- Cs₂SnCl₂I₄ (space group I4/mmm): PBE maximum zone-centre vibrational frequency of the computational cell 252.6 1/cm
- Pt₂S₂SeTe (space group P3m1), freestanding sheet, 1 ML: PBE+D3(BJ) (remark: doubtful) electron affinity 5.08 eV
- zinc-blende GaSb (space group F-43m), (110) surface, 8.6 Å film: LAK (remark: doubtful: it includes the strain energy of another functional's geometry) surface formation energy 0.53 J m⁻²
- GeBi2Te4 (space group R-3m), Sb substituting for Te (6-fold site), 1 in 16: rev-vdW-DF2 ΔE_sub 0.94 eV
- beta-Sn₃N₄: HSE06@PBE theoretical band gap 1.31 eV; vs experiment: Sn3N4 (γ, spinel, Fd-3m): band gap = 1.55 eV
- NaCl-type KH: PBE volume per atom 23.2 Å³/atom; vs experiment: volume = 23.15 Å³/atom (diffraction)
- CuNiSe₂ (space group P3m1), neutral Se on the Cu site (SeCu) (site 1 of 3), 36-atom cell, chemical potentials of the pure elements: PET-OMat-S (machine-learned potential) ΔEf 0.93 eV
- SrPd3O4 (space group Pm-3n), F substituting for O, 1 in 16: r2SCAN density of states within about 0.4 eV of the Fermi energy 0.204 states/eV per atom